{"formula": "MoCo4Pt", "sg": "F-43m, no. 216", "case": "+3% biaxial strain in the (001) plane", "xc": "PBEsol+DMFT", "calculated band gap [eV]": 0.00}
{"formula": "C8H6O4S2W", "sg": "P-1, no. 2", "case": "at 3 GPa", "xc": "r2SCAN+rVV10", "calculated band gap [eV]": 1.77}
{"formula": "Au2In2Sb", "sg": "P-3m1, no. 164", "case": "+1% biaxial strain in the (0001) plane", "xc": "DFT (LDA)", "calculated band gap [eV]": 0.00}
{"formula": "In5CuSe6S2", "sg": "R3m, no. 160", "case": "on the lattice of Sc5CuSe6S2", "xc": "DFT-HSE06", "calculated band gap [eV]": 0.68}
{"formula": "ZrTiS4", "sg": "C2/m, no. 12", "xc": "PBE0", "calculated band gap [eV]": 1.74}
{"formula": "NaLiGeTeO6", "sg": "R3, no. 146", "case": "+2% biaxial strain in the (0001) plane", "xc": "DFT-HSE06", "calculated band gap [eV]": 4.74}
{"formula": "Nb3W", "sg": "Immm, no. 71", "case": "on the lattice of V3W", "xc": "r2SCAN-L", "calculated band gap [eV]": 0.00}
{"formula": "Ti3PtS8", "sg": "P-3m1, no. 164", "case": "on the lattice of Hf3PtS8", "xc": "HSE06+D3(BJ)", "calculated band gap [eV]": 1.02}
{"formula": "Ti2NbGa2", "sg": "P4/mbm, no. 127", "xc": "HSEsol", "calculated band gap [eV]": 0.00}
{"formula": "BaZrAs2", "sg": "P63/mmc, no. 194", "case": "-0.5% biaxial strain in the (10-10) plane", "xc": "DFT-HSE06", "calculated band gap [eV]": 0.00}
{"formula": "LaPtAlGe", "sg": "Cmcm, no. 63", "case": "+1% uniaxial strain along [010]", "xc": "DFT-r2SCAN", "calculated band gap [eV]": 0.00}
{"formula": "RbCrTeO6", "sg": "P312, no. 149", "case": "at 5 GPa", "xc": "DFT-HSE06", "calculated band gap [eV]": 2.51}
{"formula": "InB3N2P2", "sg": "Pmm2, no. 25", "case": "+3% biaxial strain in the (010) plane", "xc": "HSEsol", "calculated band gap [eV]": 0.65}
{"formula": "VRhPd6", "sg": "P4/mmm, no. 123", "xc": "DFT-PBEsol", "calculated band gap [eV]": 0.00}
{"formula": "SrTiNiAs2", "sg": "I-4m2, no. 119", "xc": "HISS", "remark": "doubtful", "calculated band gap [eV]": 0.51}
{"formula": "Fe5Ir", "sg": "Cmmm, no. 65", "case": "at 2.5 GPa", "xc": "DFT-PBEsol", "calculated band gap [eV]": 0.00}
{"formula": "Cu2Ge3Se5", "sg": "R-3m, no. 166", "xc": "DFT-HSE06", "calculated band gap [eV]": 0.00}
{"formula": "PtV2S6", "sg": "C2/m", "case": "+1% uniaxial strain along [010]", "xc": "HSE06+D3(BJ)", "calculated band gap [eV]": 0.00}
{"formula": "LaAlS3", "sg": "Pm-3m, no. 221", "xc": "revM06", "calculated band gap [eV]": 1.99}
{"formula": "CdB2GeO6", "sg": "R-3, no. 148", "xc": "DFT-r2SCAN", "calculated band gap [eV]": 4.18}
{"formula": "C30H10F6N2O4S2", "sg": "P21/c, no. 14", "case": "at 4 GPa", "xc": "HISS", "calculated band gap [eV]": 1.39}
{"formula": "BaAgAuSiTe3Se", "sg": "P1, no. 1", "xc": "DFT-HSE06", "calculated band gap [eV]": 0.94}
{"formula": "WSe2", "sg": "R-3m, no. 166", "xc": "rev-vdW-DF2", "calculated band gap [eV]": 0.00, "measured": "WSe2 (2H, P63/mmc): band gap = 1.2 eV"}
{"formula": "TiRh4Al5", "sg": "P4/mmm", "xc": "DFT-PBEsol", "calculated band gap [eV]": 0.00}
{"formula": "LiBa2AgAs2", "sg": "P-6m2, no. 187", "xc": "PBEsol0", "calculated band gap [eV]": 1.68}
{"formula": "KAlO2", "sg": "P63/mmc, no. 194", "xc": "DD-r2SCANH", "calculated band gap [eV]": 8.03}
{"formula": "Au3Ag7", "sg": "C2/m, no. 12", "xc": "HISS", "calculated band gap [eV]": 0.00}
{"formula": "Fe2Cr3O8", "sg": "R3m, no. 160", "xc": "LAK", "calculated band gap [eV]": 0.00}
{"formula": "SiS2", "sg": "P6322", "xc": "HSE12s", "calculated band gap [eV]": 2.55}
{"formula": "TiHf2TaSi4", "sg": "Pmmm, no. 47", "case": "+1.5% uniaxial strain along [100], other dimensions held", "xc": "optB88-vdW", "calculated band gap [eV]": 0.00}
{"formula": "LiSeAsS", "sg": "Cm, no. 8", "xc": "DFT-HSE06", "calculated band gap [eV]": 0.90}
{"formula": "Cu5AgP", "sg": "P4/mmm, no. 123", "xc": "MS2", "calculated band gap [eV]": 0.00}